Simulation summary

We ran PET-OMAD-S (machine-learned potential) on HfVN$_2$ (space group P$\bar{6}$m2) and found that its softest optical mode frequency at q = 0 (negative if unstable) is 168.4 1/cm. When L12 Cu3Ag (space group Pm-3m) (+2% biaxial strain in the (001) plane, other dimensions held) is calculated with r²SCAN, the softest optical mode frequency at q = 0 (negative if unstable) is 111.2 1/cm. When RuCu (space group P4/mmm) is calculated with SevenNet-0 (machine-learned potential), the softest optical mode frequency at q = 0 (negative if unstable) is 125.7 1/cm. When 2H delafossite CuAlO$_2$ (biaxially strained by -1.2% in the (0001) plane) is calculated with PBEsol+D3(BJ), the softest optical mode frequency at q = 0 (negative if unstable) is 72.42 1/cm and the average electronic part of the relative permittivity is 5.892. In experiments on unstrained CuAlO2 (R-3m), the electronic permittivity is 5.1 (single crystal, in the basal plane, fit to refractive-index dispersion from interference fringes). When RhCuAl2 (space group P4/mmm) is calculated with MACE-MPA-0 (machine-learned potential), the softest optical mode frequency at q = 0 (negative if unstable) is 105.0 1/cm. When wurtzite InP (space group P63mc) (+2% biaxial strain in the (0001) plane, other dimensions held) is calculated with PBEsol, the softest optical mode frequency at q = 0 (negative if unstable) is 52.64 1/cm. We ran PBE on TaAg (space group Cmmm) and found that its softest optical mode frequency at q = 0 (negative if unstable) is -32.28 1/cm. We ran EAM (force field) on Fe$_3$Pd$_4$Pt (space group I4/mmm) and found that its softest optical mode frequency at q = 0 (negative if unstable) is 103.4 1/cm.